Simulation summary

formula & symmetry & system & functional & remark & result & observed \\
\hline
SnSi7C8 & R3m & +1% biaxial strain in the (0001) plane & GGA-PBE & - & hole effective mass (harmonic mean over directions) 0.624 m_e; total energy per atom referenced to zero strain 3.466 meV per atom; mean biaxial stress (tension positive) 4.955 GPa & - \\
GaAlBN3 & P3m1 & - & GGA-PBE & - & calculated direct band gap 3.361 eV & - \\
Hg2Sb2Te5 & P3m1, no. 156 & P3m1-ordered, unlike-pair fraction 29% & PET-MAD-S 1.6 (machine-learned potential) & - & formation enthalpy -0.08 eV per atom & - \\
CoPt & Pm-3m, no. 221 & - & LDA & without LO-TO splitting & ω_max(Γ) 212 cm⁻¹ & - \\
CuAu-ordered GaSb0.5As0.5 & P-4m2, no. 115 & - & LDA & - & lowest optical phonon frequency at Γ (imaginary shown as negative) 61.80 cm⁻¹ & - \\
Hg2ZnSe3 & C2, no. 5 & - & GW (G0W0@PBE) & - & calculated direct band gap 1.390 eV & - \\
Hf3Nb3C4 & P3m1, no. 156 & at 16 gigapascals & r²SCAN & - & volume change -7.173 % & - \\
CsRbSiBrI5 & Imm2, no. 44 & - & GGA-PBEsol & doubtful: the gap is so narrow that the bands may be crossed or inverted & calculated direct band gap 0.104 eV & - \\
Al2B3N5 & R3m, no. 160 & in the unit cell of Sb2B3N5 & GGA-PBEsol & - & DOS near E_F (about ±0.2 eV) 0.233 states/eV per atom & - \\
FeGeSi & Ima2 & spins alternating (100) planes & GGA-PBEsol & - & atomic volume 12.8 Å³/atom & - \\
Mo2PtAg & Pmm2, no. 25 & - & PET-OMAD-S (machine-learned potential) & - & bulk modulus B 242 GPa & - \\
ZnSe2 & P-3m1 & - & LDA (VWN) & - & DOS near E_F (about ±0.2 eV) 0.657 states/eV per atom; mean Fermi velocity ⟨v_F⟩ 6.845 10⁵ m/s & - \\
Ru3NiSi4 & Pm, no. 6 & -2.4% biaxial strain parallel to (100) & PET-OMat-S (machine-learned potential) & - & total energy per atom referenced to zero strain 15.71 meV per atom; mean biaxial stress (tension positive) -8.054 GPa & - \\
NiNbO4 & P2/c, no. 13 & - & CHGNet 0.3.0 (machine-learned potential) & - & Voigt–Reuss–Hill shear modulus 23.18 GPa; Hill-averaged Young's modulus 63.34 GPa; ν (Hill average) 0.366; polycrystalline longitudinal elastic wave velocity v_l 4.544 km s⁻¹; speed of sound (shear waves, polycrystal) 2.087 km s⁻¹; Debye temperature from elastic wave velocities 312.8 K & - \\
Cs2O & R-3m, no. 166 & strained +3% in shear between [0001] and [1-100] & GGA-PBE & - & average distance from each atom to its closest neighbor 2.881 Å; minimum distance from O to its nearest neighbors 2.881 Å; longest O bond length in the first coordination shell 2.881 Å & - \\
TaSbSe5 & I4mm & - & MACE-MPA-0 (machine-learned potential) & - & atomic volume 47.3 Å³/atom & - \\
Sr3SiSe & P3m1, no. 156 & at 2 gigapascals & GGA-PBEsol & - & average electron effective mass 0.27 m_e & - \\
antifluorite Li2Te & - & - & r²SCAN & - & average electron effective mass 0.35 m_e & - \\
Tl3BrI2 & P4/mmm, no. 123 & - & GGA-PBEsol & - & lowest optical phonon frequency at Γ (imaginary shown as negative) 16.40 cm⁻¹; average high-frequency dielectric constant 7.424 & - \\
ZrSnS2Se2 & - & nanosheet & HSE03 & - & ionization potential 6.61 eV & - \\
PtNi3Al4 & Pm, no. 6 & uniaxial strain ε = +1% along [010] & GGA-PBEsol & - & atomic volume 12.7 Å³/atom & - \\
EuGaO3 & C2/m, no. 12 & - & SevenNet-l3i5 (machine-learned potential) & - & bulk modulus B 117 GPa & - \\
WC-type NbN & P-6m2, no. 187 & -1.5% biaxial strain parallel to (0001) & GGA-PBEsol & - & atomic volume 10.3 Å³/atom & unstrained NbN (P-6m2): volume = 10.44 Å³/atom (diffraction) \\
InGa3Se3S & P3m1, no. 156 & +2% biaxial strain in (0001), no Poisson relaxation & PBE+D3(BJ) & - & average distance from each atom to its closest neighbor 2.510 Å; minimum distance from In to its nearest neighbors 2.625 Å; longest In bond length in the first coordination shell 2.627 Å & - \\